1. Sb2Se3, sheet: GGA-PBEsol unit cell dimension a 3.999 Å, avg. NN distance rNN 2.819 Å, vertical distance between the top and bottom atoms 6.839 Å, average bond length from Sb to its 6 closest atoms 2.876 Å
2. ordered Ga1.5Al0.5NP (P3m1), magnesium dopant on an aluminum site (Mg_Al), 1 out of 4: GGA-PBEsol unit cell dimension a 3.479 Å, c 11.61 Å, average distance from the dopant site to its 4 nearest neighbors 2.167 Å, change in average atomic volume 0.229 %
3. ordered Sn0.5Ge0.25Si0.25O2 (Pmmm), indium dopant on a tin site (In_Sn) (site 2 of 2), 1 out of 8: GGA-PBE unit cell dimension a 3.037 Å, lattice parameter b 6.437 Å, c 6.611 Å, average distance from the dopant site to its 6 nearest neighbors 2.137 Å, change in average atomic volume 0.762 %
4. ordered Hf0.5Zr0.5 (P-6m2), molybdenum dopant on a zirconium site (Mo_Zr), 1 out of 18: GGA-PBE unit cell dimension a 3.205 Å, c 5.098 Å, average distance from the dopant site to its 12 nearest neighbors 3.124 Å, change in average atomic volume -1.101 %
5. AlMn3C (Pm-3m): GGA-PBEsol unit cell dimension a 3.758 Å [experiment: a = 3.872 Å (E2_1)]
6. BiY2O2 (I4/mmm): r²SCAN unit cell dimension a 3.869 Å, c 13.49 Å [experiment: a = 3.874, c = 13.262 Å (ThCr2Si2 type, polycrystal, post-oxidized with Y2O3, excess O incorporated, powder XRD Rietveld)]
7. WHfN2 (P-6m2): GGA-PBE unit cell dimension a 3.655 Å, c 4.395 Å
8. ordered Hf0.5Ti0.5O2 (C2/m): GGA-PBEsol unit cell dimension a 10.80 Å, lattice parameter b 3.918 Å, c 7.693 Å, ρ 6.327 g cm⁻³, avg. NN distance rNN 1.945 Å, conventional unit cell angle β 110.6 deg [experiment: Hf0.5Ti0.5O2 (Pbcn): density = 7.21 g/cm³]
9. zinc-blende CuCl (F-43m): GGA-PBE unit cell dimension a 5.421 Å, ρ 4.127 g cm⁻³, avg. NN distance rNN 2.348 Å, separation of the closest pair of atoms 2.348 Å [experiment: a = 5.424 Å (experimental value quoted from Hull and Keen), density = 4.14 g/cm³ (γ, zincblende)]
10. Mg3AsSb (Pm): GGA-PBE unit cell dimension a 4.414 Å, lattice parameter b 4.642 Å, c 6.580 Å
11. ordered In0.75Ga0.25Te0.5Se0.5 (P3m1): r2SCAN+D3(BJ) unit cell dimension a 4.109 Å, c 17.15 Å
12. Mn2Rb3Cl7 (I4/mmm), oxygen dopant on a chlorine site (O_Cl) (site 3 of 3), 14.3% O doping: GGA-PBE unit cell dimension a 5.153 Å, c 23.98 Å, average distance from the dopant site to its 2 nearest neighbors 1.841 Å, change in average atomic volume -7.933 %
13. ordered AlSb0.5As0.25P0.25 (P-42m): GGA-PBE unit cell dimension a 5.916 Å, c 5.932 Å
14. Al4YPr (F-43m), germanium dopant on an aluminum site (Ge_Al), 25% Ge doping: GGA-PBE unit cell dimension a 7.919 Å, average distance from the dopant site to its 6 nearest neighbors 2.817 Å, change in average atomic volume -1.057 %
15. AlB2-type HfB2, vanadium dopant on a hafnium site, 1 out of 8: r²SCAN unit cell dimension a 3.115 Å, c 3.439 Å, average distance from the dopant site to its 12 nearest neighbors 2.459 Å, change in average atomic volume -2.281 %
16. PbTaS2 (P63/mmc): r²SCAN unit cell dimension a 3.366 Å, c 17.91 Å [experiment: a = 3.3 Å (hexagonal)]
17. L12 AgAu3: r²SCAN unit cell dimension a 4.120 Å
18. Al8BC5 (R-3m): GGA-PBEsol unit cell dimension a 3.366 Å, c 50.57 Å
19. WMo3Te8 (Pmm2): rev-vdW-DF2 unit cell dimension a 3.535 Å, lattice parameter b 14.08 Å, c 6.123 Å
20. PbCoIrCr (F-43m): GGA-PBE unit cell dimension a 6.300 Å, ρ 13.55 g cm⁻³, avg. NN distance rNN 2.728 Å, separation of the closest pair of atoms 2.728 Å
21. GeSi2N4 (Imma): GGA-PBEsol unit cell dimension a 5.597 Å, lattice parameter b 5.617 Å, c 7.932 Å
22. open-framework Si (Si24) (Cmcm), As substituting for Si (site 1 of 3), 1 in 36: GGA-PBE unit cell dimension a 3.901 Å, lattice parameter b 10.70 Å, c 12.68 Å, average distance from the dopant site to its 4 nearest neighbors 2.451 Å, change in average atomic volume 0.299 %
23. ordered TiGa0.5Al0.5 (Pmmm): GGA-PBE unit cell dimension a 2.825 Å, lattice parameter b 4.030 Å, c 5.627 Å, ρ 4.989 g cm⁻³, avg. NN distance rNN 2.810 Å, separation of the closest pair of atoms 2.806 Å
24. Mn2MgO4 (Fddd), cobalt dopant on a manganese site (Co_Mn), 1 out of 8: GGA-PBEsol unit cell dimension a 7.948 Å, lattice parameter b 8.127 Å, c 9.118 Å, average distance from the dopant site to its 4 nearest neighbors 1.901 Å, change in average atomic volume -1.929 %